DFT results

## MnV2O6 [C2/m]
PBEsol+U results
largest single-site spin moment (m_max): 4.499 Bohr magnetons

## CoNiSi₂ [P2₁, no. 4], (100) facet, 8.8 Å film
r2SCAN+rVV10 results
D(E) averaged from about 0.2 eV below to about 0.2 eV above E_F: 0.528 states/eV per atom

## hexagonal chromium disilicide, (0001) facet, 8.5 Å film
r2SCAN results
remark: doubtful
theoretical bandgap: 0.00 eV
measured: bulk CrSi2 (hexagonal C40, P6222): band gap = 0.4 eV (quoted from earlier experiments)

## Li2MgZrO4 [I-4m2], (100) surface, 10.5 Å film
r2SCAN results
EA: 1.83 eV

## WMo2VS6O2 [Cm]
rVV10 results
remark: doubtful: it includes the strain energy of another functional's geometry
energy relative to the composition-weighted average of WMo₂VS₈ and WMo₂VO₈ in their Cm forms: 29.19 meV atom⁻¹

## SnSe2, sheet
HSEsol results
theoretical maximum gap around the Fermi energy: 1.400 eV
theoretical electronic gap between occupied and empty levels: 1.400 eV

## FeCoB [Ima2], C substituting for B, 25% C
r2SCAN results
D(E) averaged from about 0.4 eV below to about 0.4 eV above E_F: 0.525 states/eV per atom
degree of spin polarisation around E_F: -50.23 %
net μ_spin per cell: 14.21 Bohr magnetons
largest single-site spin moment (m_max): 2.382 Bohr magnetons

## 2H-molybdenum diselenide
HSE06 results
theoretical maximum gap around the Fermi energy: 1.364 eV
theoretical electronic gap between occupied and empty levels: 1.364 eV
measured: band gap = 1.1 eV (2H, bulk, indirect)

## CoPtSi₂ [P2₁, no. 4]
MACE-MPA-0 (machine-learned potential) results
Voigt–Reuss–Hill shear modulus: 43.87 GPa
polycrystalline Young's modulus (Hill): 122.9 GPa
Poisson's ratio (Voigt–Reuss–Hill average): 0.401
v_L (polycrystal): 5.110 km s⁻¹
aggregate shear-wave velocity V_S: 2.076 km s⁻¹
elastic-constant Debye temperature T_D: 300.3 K

## nickel thiophosphate (NiPS₃) [C2/m, no. 12], neutral nickel on the sulfur site (site 2 of 2), 30-atom cell, from the pure elements
rev-vdW-DF2 results
ΔE_f: 1.46 eV

## demicheleite-(I) (bismuth sulfide iodide) [Pnma, no. 62], neutral bismuth-site vacancy, 24-atom cell
r2SCAN results
theoretical maximum gap around the Fermi energy: 0.694 eV
theoretical electronic gap between occupied and empty levels: 0.452 eV
measured: undoped BiSI (Pnma): band gap = 1.5 eV (powder, room-temperature diffuse reflectance)

## MoReS₄ [Pm, no. 6], freestanding sheet, 2 layers
r2SCAN+rVV10 results
D(E) averaged from about 0.2 eV below to about 0.2 eV above E_F: 0.513 states/eV per atom